Calculated properties

Q: What does r²SCAN give for CuNi₁₄Pt in Amm2?
A: The Js is 0.68 T and the spin polarization at the Fermi level is -73 %.

Q: What does r²SCAN give for Nb6VMo in I4/mmm?
A: The Js is 0.15 T and the spin polarization at the Fermi level is -23 %.

Task: estimate the r2SCAN+U result for KNaCuSi4O10 in P-1.
Answer: Js 0.051 T

Task: estimate the r²SCAN result for InLa₄Zn in C2/m.
Answer: Js 0.15 T and spin polarization at the Fermi level 29 %

Task: estimate the r2SCAN+U result for Br₂Cu₃F₆Sn in C2/m.
Answer: Js 0.050 T and spin polarization at the Fermi level -82 %

Task: estimate the r²SCAN result for PdPuOTe2 in P4/nmm.
Answer: Js 0.47 T and spin polarization at the Fermi level 77 %

Task: estimate the r²SCAN result for CsF₆NaNb in P3̄1c.
Answer: Js 0.063 T

Task: estimate the r²SCAN result for Ca5Rh2Sb in I4/mcm.
Answer: Js 0.026 T and spin polarization at the Fermi level 15 %

Q: What does r²SCAN give for Mn₂N₂Ni in I4/mmm?
A: The Js is 0.032 T and the spin polarization at the Fermi level is 0.0 %.

Q: What does r²SCAN give for Ag₃Ba₅ in I4/mcm?
A: The Js is 0.012 T and the spin polarization at the Fermi level is 10 %.

Task: estimate the r2SCAN+U+rVV10 result for C₄H₂₀MnN₄O₁₈V₆ in P1̄.
Answer: Js 0.11 T

Q: What does r2SCAN+U give for F₉O₃Ti₄ in C2?
A: The Js is 0.054 T.

Q: What does r²SCAN give for LaO₆Ru₂Sr in Pmn2₁?
A: The Js is 0.28 T and the spin polarization at the Fermi level is -100 %.

Q: What does r²SCAN give for Ni₅Pt₂Rh₂ in C2/m?
A: The Js is 0.73 T and the spin polarization at the Fermi level is -61 %.

Q: What does r²SCAN give for Sc6Co5Pd in Cmmm?
A: The Js is 0.11 T and the spin polarization at the Fermi level is 34 %.

Q: What does r2SCAN+U give for tundrite C₂Ce₂Na₂O₁₂SiTi?
A: The Js is 0.096 T.

Q: What does r2SCAN+U give for LiCrGe2O6 in P21/c?
A: The Js is 0.32 T.

Task: estimate the r2SCAN+U result for CoLa₂MnO₆ in C2/m.
Answer: Js 0.59 T
Experimentally, CoLa2MnO6 (P21/c) has a saturation moment per atom of 0.568 μB (powder, 5 K, vibrating-sample magnetometry at 5 T).

Task: estimate the r2SCAN+rVV10 result for AlBa₃S₅ in I4/mcm.
Answer: Js 0.047 T and spin polarization at the Fermi level -84 %

Q: What does r²SCAN give for NiPt₅ in Cmmm?
A: The Js is 0.29 T and the spin polarization at the Fermi level is -14 %.

Q: What does r²SCAN give for Ni₂Pt₃Zn in P4/mmm?
A: The Js is 0.37 T and the spin polarization at the Fermi level is -58 %.

Task: estimate the r2SCAN+U result for AsCrO₄ in Pnma.
Answer: Js 0.52 T

Task: estimate the r²SCAN result for FeNiTi₂ in Fm3̄m.
Answer: Js 0.23 T and spin polarization at the Fermi level -22 %

Q: What does r²SCAN give for Ce₄N₅U in I4/mmm?
A: The Js is 0.044 T and the spin polarization at the Fermi level is 42 %.

Task: estimate the r²SCAN result for FeInRh₄Zn₂ in P4/mmm.
Answer: Js 0.47 T and spin polarization at the Fermi level 13 %

Task: estimate the r²SCAN result for Ag₂NpO₁₀P₂ in C2/m.
Answer: Js 0.055 T

Q: What does r²SCAN give for Al₂Co₉Ta in P4/mmm?
A: The Js is 1.13 T and the spin polarization at the Fermi level is -22 %.

Task: estimate the r2SCAN+rVV10 result for As₂CdEu₂ in Cmc2₁.
Answer: Js 1.23 T and spin polarization at the Fermi level 100 %

Q: What does r2SCAN+U give for F₆FeRh in R3̄?
A: The Js is 0.60 T.

Q: What does r²SCAN give for Co₃CuZr₂ in P6₃/mmc?
A: The Js is 0.46 T and the spin polarization at the Fermi level is -30 %.

Q: What does r²SCAN give for Sr6Pd2In in Immm?
A: The Js is 0.033 T and the spin polarization at the Fermi level is -42 %.

Task: estimate the r²SCAN result for AgCo₄Nb in F4̄3m.
Answer: Js 0.88 T and spin polarization at the Fermi level -67 %